DFT results

DFT-r2SCAN predicts that Ca$_3$Nb$_4$O$_{12}$F$_2$ [R$\bar{3}$m, rhombohedral] has a ΔH$_f$ of -3.25 eV per atom.
r2SCAN+rVV10 predicts that orthorhombic zinc silicon nitride [Pna2$_1$, orthorhombic] has a magnetic moment of 0.00 μB per atom.
DFT-HSE06 gives CuMnVO$_4$ [Cmcm, orthorhombic] a ΔH$_f$ of -1.92 eV per atom.
r2SCAN+DMFT at 600 K with J = 1.3 eV and a fixed double counting, paramagnetic, with an assumed rate for phonons gives tetragonal NdFe2P2 [#139] (j: 1.3, double counting: fixed, bands: r2scan, kelvin: 600) a paramagnetic ρ$_{DMFT}$(600 K) of 82 uOhm cm.
DFT-r2SCAN gives Ca$_2$NiSi [R3m, rhombohedral] a spectral bandwidth of optical hyperbolicity of 0.21 eV, a chroma in the L*a*b* color space of 7, a lightness L* of 76, a red–green coordinate a* of 7, a CIE b* of 1 and a minimum plasma energy over polarizations of 2.23 eV.
r2SCAN+rVV10 gives niobium oxide arsenate (NbAsO$_5$) [C2/c, monoclinic] a volume of 10.7 Å^3/atom.
As measured, Ti3AlC (Pm-3m) has a bulk modulus of 140.4 GPa (powder). DFT-r2SCAN predicts that antiperovskite Ti$_3$AlC has an incompressibility of 162 GPa.
Boltzmann equation in r2SCAN predicts that La2ZnO4 [P42/ncm] (temperature: 300) has a r2SCAN Boltzmann-equation mean phonon linewidth relative to frequency at 300 K of 22.53 %.
r2SCAN+U predicts that CuHgMn2O6 [P-1] has a ΔH$_f$ of -1.33 eV per atom.
DFT-r2SCAN gives a (20$\bar{1}$)-oriented Sr$_4$Nb$_5$O$_{15}$ surface [C2/m, monoclinic] a work function φ of 3.16 eV.
DFT-r2SCAN gives Cu2ZnIn2S5 [Cm] a r2SCAN Boltzmann-transport lattice thermal conductivity κ$_l$ along the best-conducting direction at 300 K of 8.69 W/m·K.
DFT-r2SCAN gives CaOs$_2$Al$_{10}$ [Cmcm, orthorhombic] a crystal density of 5.41 g/cc, an E$_{compound}$ − E$_{competing}$ phases of -29 meV/atom, an E$_{coh}$ per atom of 4.61 eV per atom and a N(E$_F$) of 0.31 per eV per atom.